Task: estimate the r2SCAN result for the (001) face of C54 titanium disilicide (film thickness 6.4 Å).
Answer: work function Φ 3.79 eV
In the lab, TiSi2 (Fddd) shows a work function of 3.95 eV.

Task: estimate the PBEsol result for Ca2Mn3O8 [C2/m] (remark: not the ground state).
Answer: atomic volume 11.3 Å³/atom
Experiment gives Ca2Mn3O8 (C2/m) a volume of 11.53 Å³/atom (diffraction).